Zr6MnTe2 [P-62m] by r²SCAN => volume 21.6 Å³/atom
YIn3N4 [Cm] by r2SCAN+rVV10 => volume 16.1 Å³/atom
LaPd3Si2 [C2/m] by r²SCAN => volume 17.7 Å³/atom
Rb2AgNbSe4 [Fddd] by r2SCAN+rVV10 => volume 31.7 Å³/atom [measured: volume 32.20 Å³/atom (diffraction)]
V3TcB4 [Pmm2] by r²SCAN => volume 9.2 Å³/atom
V40C17 [P-1], spin-paired calculation by r²SCAN => volume 10.5 Å³/atom
ZrTi5C3 [C2/m] by GGA-PBEsol => volume 13.5 Å³/atom
Bi2Mg4O9 [P-3c1] by HSE => volume 11.4 Å³/atom
Ba3Hf2Se7 [I4/mmm] by r²SCAN => volume 30.1 Å³/atom
KAg9Zn2 [I41/amd] by r²SCAN => volume 19.1 Å³/atom
VMo2C2 [P-3m1], spin-paired calculation by r²SCAN => volume 11.0 Å³/atom
Na2MgTe2 [Ibam] by r²SCAN => volume 31.2 Å³/atom
Ca2In [Pnma] by r²SCAN => volume 32.0 Å³/atom [measured: volume 32.53 Å³/atom (diffraction)]
Sc3AlSi2 [Cmcm] by r2SCAN+rVV10 => volume 18.9 Å³/atom
Hf3CP [Cmcm] by r²SCAN => volume 15.9 Å³/atom
La7Ge3 [P63mc] by r²SCAN => volume 32.2 Å³/atom
Sr6YGa(BO3)6 [R-3] by r²SCAN => volume 12.2 Å³/atom
MgCuIn [F-43m] by r2SCAN+rVV10 => volume 19.7 Å³/atom
Sc4SbTe3 [P63/mmc] by r2SCAN+rVV10 => volume 25.3 Å³/atom
Zn2SiTe4 [I-42m] by HSE => volume 30.9 Å³/atom
Lu3Ag4Sn4 [Immm] by r²SCAN => volume 22.5 Å³/atom
Ca3Al2Si2 [Immm] by r²SCAN => volume 24.4 Å³/atom [measured: volume 23.85 Å³/atom (diffraction)]
ScPd [Pm-3m] by GGA-PBEsol => volume 17.4 Å³/atom [measured: volume 17.69 Å³/atom (diffraction)]
bismuth nickelate (BiNiO3) [P21/c] by r²SCAN => volume 11.2 Å³/atom
ordered Ba0.0625Sr0.9375Sc2O4 [Fmm2] by r²SCAN => volume 12.6 Å³/atom
Al2IrO6 [P42/mnm] by r²SCAN => volume 9.5 Å³/atom
Cr5Al2C3 [R-3m] by r²SCAN => volume 10.8 Å³/atom
Mg4SiS6 [Cc] by HSE => volume 21.6 Å³/atom
YSb3Se6 [P21/m], spin-paired calculation by r2SCAN+rVV10 => volume 28.6 Å³/atom
NiCu15 [P-6m2] by r²SCAN => volume 11.4 Å³/atom
CdInBr3 [Pnma] by r²SCAN => volume 30.9 Å³/atom
chalcopyrite copper gallium telluride [I-42d] by r2SCANh => volume 27.2 Å³/atom